DFT results

| crystal | symmetry | case | functional | mean atomic volume [Å³ per atom] | experiment |
|---|---|---|---|---|---|
| orthorhombic Sr$_{2}$K$_{2}$AsPO$_{8}$ | Amm2, no. 38 | - | MACE-MPA-0 (machine-learned potential) | 16.4 | - |
| tetragonal ZrTiZnIn | P4mm, no. 99 | - | PET-OMat-S (machine-learned potential) | 18.9 | - |
| tetragonal Lu$_{2}$Pd$_{2}$PBiO$_{2}$ | P4mm, no. 99 | - | r²SCAN+D3(BJ)-ATM | 17.7 | - |
| cubic GaAl$_{3}$N$_{4}$ | P-43m, no. 215 | - | PET-OMat-S (machine-learned potential) | 10.9 | - |
| monoclinic Ga$_{3}$Al$_{2}$Bi$_{3}$Sb$_{2}$ | C2, no. 5 | +0.8% equibiaxial strain in (001) | SevenNet-l3i5 (machine-learned potential) | 32.7 | - |
| tetragonal SrMg$_{2}$H$_{6}$ | P4/mmm, no. 123 | - | N12 | 12.2 | - |
| B1-MoN | Fm-3m | - | AM05 | 9.8 | MoN (P63mc): volume = 10.01 Å³/atom (diffraction) |
| cubic ZrFe$_{4}$Pd | F-43m, no. 216 | - | r2SCAN | 13.9 | - |